Calculated properties

At the DFT-r2SCAN level, NbFe4Au [F-43m] shows a volume of 13.5 Å³/atom. At the DFT-r2SCAN level, BaRh2P2 [C2/c] shows a volume of 19.9 Å³/atom. At the r2SCAN+rVV10 level, GdErO2Br2 [P4mm] shows a volume of 20.0 Å³/atom. According to DFT-r2SCAN, Hf2Ge [P-62m] has a volume of 19.4 Å³/atom. At the DFT-r2SCAN level, AgNb(PO4)2 [C2/m] shows a volume of 15.1 Å³/atom. At the DFT-r2SCAN level, Ba2PbSi2O6(SO4) [Pnma] shows a volume of 15.3 Å³/atom. In the lab, it shows a volume of 15.13 Å³/atom (296 K, diffraction). According to DFT-r2SCAN, BaZn2In9 [P6/mmm] has a volume of 26.9 Å³/atom. According to DFT-r2SCAN, Sc2MgHf [R-3m] has a volume of 23.7 Å³/atom. At the r2SCAN+rVV10 level, RbCeTeS [R3m] shows a volume of 34.3 Å³/atom. At the DFT-r2SCAN level, CaMg4Au2 [P42/mnm] shows a volume of 21.9 Å³/atom. According to DFT-r2SCAN, YNi2Al3 [Cmcm] has a volume of 15.9 Å³/atom. At the r2SCAN+U+rVV10 level, TlMn2In2Cl7 [C2/m] shows a volume of 26.6 Å³/atom. At the r2SCAN+rVV10 level, K2Sc2Bi2Se [I4/mmm] shows a volume of 32.7 Å³/atom. According to r2SCAN+U, CrV2O7 [Pa-3] has a volume of 14.9 Å³/atom. According to DFT-r2SCAN, Na2CuO2 [Immm] has a volume of 12.9 Å³/atom. According to DFT-r2SCAN, TiFeGe [Pnma] has a volume of 14.3 Å³/atom. At the DFT-r2SCAN level, ScAg3Zn4 [P4/mmm] shows a volume of 16.2 Å³/atom. According to DFT-r2SCAN, PtAgTlH6 [P312] has a volume of 12.9 Å³/atom. According to DFT-r2SCAN, Ca3RuGa3Ge2 [P-62m] has a volume of 20.0 Å³/atom. According to DFT-r2SCAN, Mg2TiIr3 [Cmmm] has a volume of 14.7 Å³/atom. At the DFT-r2SCAN level, SrMgSn6 [Amm2] shows a volume of 29.0 Å³/atom. At the DFT-r2SCAN level, Ba2MnZrS6 [P21/c] shows a volume of 23.1 Å³/atom. At the DFT-r2SCAN level, PuP4O12 [P-1] shows a volume of 13.1 Å³/atom. At the DFT-r2SCAN level, La4FeOS6 [P63mc] shows a volume of 22.2 Å³/atom.